Calculated properties

monoclinic Cu$_{2}$RhO$_{3}$ (space group C2/m) by r²SCAN (remark: the magnetic order is undecided) => maximum on-site magnetic moment 0.83 Bohr magnetons, magnetic polarization J 0.17 T, magnitude of the spin polarisation P at the Fermi energy 77 %, energy gain of the FM state over the most stable alternative spin configuration -1 meV per magnetic atom
rhombohedral gallium ferrite (space group R3m) by r2SCAN+U => maximum on-site magnetic moment 3.70 Bohr magnetons, magnetic polarization J 0.00 T, energy gain of the FM state over the most stable alternative spin configuration -297 meV per magnetic atom [lab value: FeGaO3 (Pna21): ordered moment = 3.9 μB (for Fe, Fe1 site); FeGaO3 (orthorhombic Pc2_1n, Pna21): saturation moment per atom = 0.09 μB (ceramic, 5 K, vibrating sample magnetometry)]
triclinic Cu$_{2}$GeO$_{5}$ (space group P$\bar{1}$) by r2SCAN+rVV10 => maximum on-site magnetic moment 1.01 Bohr magnetons, magnetic polarization J 0.00 T, energy gain of the FM state over the most stable alternative spin configuration -19 meV per magnetic atom
rhombohedral Hg$_{4}$MnS$_{5}$ (space group R3m) by r2SCAN+rVV10 => maximum on-site magnetic moment 4.19 Bohr magnetons, magnetic polarization J 0.00 T, energy gain of the FM state over the most stable alternative spin configuration -62 meV per magnetic atom
tetragonal Hg$_{3}$Mn$_{2}$Se$_{5}$ (space group I$\bar{4}$m2) by r2SCAN+rVV10 => maximum on-site magnetic moment 4.24 Bohr magnetons, magnetic polarization J 0.00 T, energy gain of the FM state over the most stable alternative spin configuration -92.3 meV per magnetic atom
MnPdAc2O6 (space group R-3) by r2SCAN+U => maximum on-site magnetic moment 3.72 Bohr magnetons, magnetic polarization J 0.00 T
tetragonal Fe(OH)Cl (space group I$\bar{4}$) by r²SCAN => maximum on-site magnetic moment 3.39 Bohr magnetons, magnetic polarization J 0.00 T, energy gain of the FM state over the most stable alternative spin configuration -3 meV per magnetic atom
tetragonal UMnSiO (space group P4/nmm) by r2SCAN+rVV10 => maximum on-site magnetic moment 3.30 Bohr magnetons, magnetic polarization J 0.00 T, magnitude of the spin polarisation P at the Fermi energy 0.0 %, energy gain of the FM state over the most stable alternative spin configuration -129 meV per magnetic atom
cubic Cu$_{2}$MgO$_{4}$ (space group Fd$\bar{3}$m) by r²SCAN => maximum on-site magnetic moment 1.04 Bohr magnetons, magnetic polarization J 0.65 T, energy gain of the FM state over the most stable alternative spin configuration 9 meV per magnetic atom
hexagonal Ba$_{3}$Au (space group P6$_{3}$22) by r²SCAN => maximum on-site magnetic moment 0.02 Bohr magnetons, magnetic polarization J 0.02 T, magnitude of the spin polarisation P at the Fermi energy 11 %, energy gain of the FM state over the most stable alternative spin configuration 50 meV per magnetic atom
monoclinic FeNbCl$_{6}$ (space group C2) by r2SCAN+U (remark: the magnetic order is undecided) => maximum on-site magnetic moment 3.56 Bohr magnetons, magnetic polarization J 0.16 T, energy gain of the FM state over the most stable alternative spin configuration 0.0 meV per magnetic atom
rhombohedral NiCr(BO$_{3}$)$_{2}$ (space group R$\bar{3}$) by r2SCAN+U => maximum on-site magnetic moment 1.83 Bohr magnetons, magnetic polarization J 0.00 T, energy gain of the FM state over the most stable alternative spin configuration -26 meV per magnetic atom
triclinic Na$_{3}$NiO$_{3}$ (space group P$\bar{1}$) by r²SCAN => maximum on-site magnetic moment 1.80 Bohr magnetons, magnetic polarization J 0.00 T, energy gain of the FM state over the most stable alternative spin configuration -1 meV per magnetic atom
tetragonal MnNiZn (space group I4mm) by r²SCAN => maximum on-site magnetic moment 3.73 Bohr magnetons, magnetic polarization J 1.32 T, magnitude of the spin polarisation P at the Fermi energy 30 %, energy gain of the FM state over the most stable alternative spin configuration 41 meV per magnetic atom
α-rhenium dioxide by r²SCAN => maximum on-site magnetic moment 0.71 Bohr magnetons, magnetic polarization J 0.00 T, magnitude of the spin polarisation P at the Fermi energy 0.0 %, energy gain of the FM state over the most stable alternative spin configuration -27 meV per magnetic atom
orthorhombic ScTiVH$_{7}$ (space group Cmcm) by r²SCAN => maximum on-site magnetic moment 1.30 Bohr magnetons, magnetic polarization J 0.00 T, magnitude of the spin polarisation P at the Fermi energy 0.0 %, energy gain of the FM state over the most stable alternative spin configuration -12.3 meV per magnetic atom